compound & symmetry & system & functional & cell volume per atom [Å^3/atom] & expt. \\
\hline
WPt$_4$Pd & Pmmm, orthorhombic & - & DFT-HSE06 & 15.1 & - \\
Rb$_2$LiIrF$_6$ & Fm-3m, cubic & - & rev-vdW-DF2 & 14.1 & - \\
Cs$_3$RbTl$_2$In$_2$Te$_4$ & Pm, monoclinic & - & DFT-PBEsol & 42.6 & - \\
Li$_2$CsI$_3$ & P-4m2, tetragonal & at 4 gigapascals & PET-OMAD-S (machine-learned potential) & 30.2 & - \\
SrMgAg$_2$In$_2$ & C2/m, monoclinic & - & DFT-r2SCAN & 24.9 & - \\
Ba$_2$CaSr$_3$F$_6$ & C2/m, monoclinic & - & DFT-HSE06 & 26.5 & - \\
Mg$_2$Sc$_6$O & Fm-3m, cubic & - & DFT (LDA) & 19.4 & - \\
MnRu$_2$Sn & R-3m, rhombohedral & - & N12 & 14.6 & - \\
Sn$_2$Pt$_2$S$_7$Te & Cm, monoclinic & - & DFT-HSE06 & 23.1 & - \\
Nb$_3$Ir$_2$NiZnAl$_2$ & Amm2, orthorhombic & - & DFT-PBEsol & 14.9 & - \\
chalcostibite CuSbS2 & Pnma & at 6 GPa & DFT-PBEsol & 18.5 & CuSbS2 (Pnma) at ambient pressure: volume 20.70 Å³/atom (diffraction) \\
TiTaSb & I4/mmm, tetragonal & - & vdW-DF3-opt1 & 19.1 & - \\
Al$_4$PAs$_2$Sb & R3m, rhombohedral & - & DFT-PBEsol & 23.8 & - \\
Al$_5$P$_4$As & I-4m2, tetragonal & at 3 gigapascals & PET-OMat-S (machine-learned potential) & 20.6 & - \\
SrLaSbS & R3m, rhombohedral & - & TM & 31.0 & - \\
LaTaPO & P4/nmm, tetragonal & - & HSE03+SOC & 18.6 & - \\